C22H16N2 (P21/c): theory against experiment

### Volume
| source | value | notes |
|---|---|---|
| PET-OMAD-S+D3(BJ) (machine-learned potential) | 9.579 Å³/atom | calculated |
| rVV10 | 9.831 Å³/atom | calculated |
| r²SCAN+D3(BJ) | 9.847 Å³/atom | calculated |
| HSE06+D3 | 10.2 Å³/atom | calculated |
| measured | 10.29 Å³/atom | 120 K, diffraction |